Computed values

Compound & Space group & System & Method & V/N [Å3/atom] & observed \\
\hline
Li2CdSnTe3Se & Cm, #8 & - & PET-MAD-S 1.6 (machine-learned potential) & 31.0 & - \\
Ti3Rh2Pt & P4/mmm, #123 & - & PET-MAD-S 1.6 (machine-learned potential) & 15.0 & - \\
PtSBr2 & P2_1/m, #11 & - & rVV10 & 25.4 & - \\
GaB4As3PSb & P1, #1 & - & r²SCAN & 15.6 & - \\
NiSi & P4/nmm & - & LAK & 11.6 & NiSi (Pnma): volume = 12.09 Å³/atom (diffraction) \\
Ga6Se5S & P3m1 & at 3 GPa & rVV10 & 23.3 & - \\
YScSbAsO8 & I-4m2, #119 & - & HSE06 & 13.0 & - \\
alpha-NSe & - & at 0.5 GPa & rev-vdW-DF2 & 18.0 & - \\
Pb7CdTe8 & Pmmm, #47 & - & r²SCAN & 34.0 & - \\
TaNb2Pd6Al3 & Cmmm, #65 & - & HSE06 & 15.0 & - \\
La2Ni3Ge & P-6m2, #187 & +1% biaxial strain in the (0001) plane & MACE-MPA-0 (machine-learned potential) & 20.5 & - \\
MgBePH & P3m1 & - & MACE-MPA-0 (machine-learned potential) & 12.2 & - \\
AgAuSn & I4mm, #107 & - & r2SCAN-L & 20.5 & - \\
body-centered tetragonal In & - & -1.5% biaxial strain in the (100) plane & r²SCAN & 25.9 & unstrained In (I4/mmm): volume = 26.02 Å³/atom (diffraction) \\
SrAu2Te2 & I4/mmm, #139 & - & PET-OMAD-S (machine-learned potential) & 25.9 & - \\
VNi & P4/mmm, #123 & - & LDA & 11.1 & - \\